[vdW-DF] HfMoS2Te2 (space group P3m1): average volume per atom = 26.1 A^3/atom
[N12] cubic sodium sulphide: average volume per atom = 22.5 A^3/atom [measured: volume 23.39 Å³/atom (diffraction)]
[DFT (r2SCAN)] Ni2AuAg3 (space group P4/mmm): average volume per atom = 15.0 A^3/atom
[PET-OMat-S (machine-learned potential)] PtB3 (space group P-6m2): average volume per atom = 8.9 A^3/atom
[SevenNet-l3i5+D3(BJ) (machine-learned potential)] In5PAs4 (space group I-4m2): average volume per atom = 28.0 A^3/atom
[hybrid DFT (HSE06)] TaAsO5 (space group P4/nmm), uniaxial [110] strain of -1.2%: average volume per atom = 12.8 A^3/atom
[DFT (r2SCAN)] TiNbAu (space group P4/nmm), at 8 gigapascals: average volume per atom = 16.5 A^3/atom
[ωB97X] Ga2AlPAs2 (space group P3m1): average volume per atom = 21.9 A^3/atom
[DFT (PBEsol)] RuGe2 (space group C2/m), at 20 GPa: average volume per atom = 13.9 A^3/atom
[HISS] Mo6AlGe (space group Pm-3): average volume per atom = 14.7 A^3/atom
[DFT (PBEsol)] MgIr2Ga (space group P4/mmm): average volume per atom = 13.9 A^3/atom
[DFT (r2SCAN)] ZrInZn2 (space group P4/mmm): average volume per atom = 18.1 A^3/atom
[GFN1-xTB (tight binding)] SnGeSi4 (space group P3m1): average volume per atom = 23.8 A^3/atom
[DFT (r2SCAN)] MgYAu2Hg2 (space group P-3m1): average volume per atom = 21.3 A^3/atom
[DFT (r2SCAN)] Ba2ScSbO6 (space group Fm-3m): average volume per atom = 13.9 A^3/atom
[PET-MAD-S 1.6 (machine-learned potential)] spinel cadmium indate: average volume per atom = 13.9 A^3/atom [measured: volume 13.75 Å³/atom (diffraction)]
[vdW-DF3-opt1] TiCuAl (space group P63/mmc): average volume per atom = 14.3 A^3/atom
[DFT (PBEsol)] CaAlNO (space group Pmc2_1): average volume per atom = 13.2 A^3/atom
[r2SCAN+D3(BJ)] Y2S2Se (space group R-3m): average volume per atom = 26.4 A^3/atom
[DFT (r2SCAN)] Cs2Li2Cd2Te3Se (space group C2): average volume per atom = 33.1 A^3/atom
[mBEEF] L12 MgAl3: average volume per atom = 17.1 A^3/atom
[DFT (r2SCAN)] Sc2AgGa3 (space group P3m1): average volume per atom = 18.4 A^3/atom
[HISS+SOC] W2SiGe3 (space group Amm2): average volume per atom = 14.3 A^3/atom
[DFT (r2SCAN)] Ti5TaSb2 (space group P-4m2): average volume per atom = 17.7 A^3/atom
[DFT (PBEsol)] Rb2MgZnF6 (space group Fm-3m): average volume per atom = 13.6 A^3/atom
[DFT (r2SCAN)] ScZr2N3 (space group P-3m1): average volume per atom = 11.8 A^3/atom
[PET-OMat-S (machine-learned potential)] Mg3VO4 (space group P2/c), -3.6% biaxial strain in the (100) plane: average volume per atom = 9.4 A^3/atom
[DFT (r2SCAN)] wurtzite boron arsenide (space group P6_3mc), (10-10) biaxial strain, ε = +1%: average volume per atom = 13.9 A^3/atom [measured: unstrained BAs (F-43m): volume 13.63 Å³/atom (diffraction)]
[PBEsol+D3(BJ)] Cs2AlH5 (space group P4/mmm): average volume per atom = 18.0 A^3/atom
[LDA+U] zinc indium telluride (space group R3m): average volume per atom = 31.1 A^3/atom
[MEAM (force field)] PdCo8 (space group I4/mmm), (001) biaxial strain, ε = +3%: average volume per atom = 11.9 A^3/atom
[HSEsol] Li2AgAs (space group P63/mmc): average volume per atom = 16.6 A^3/atom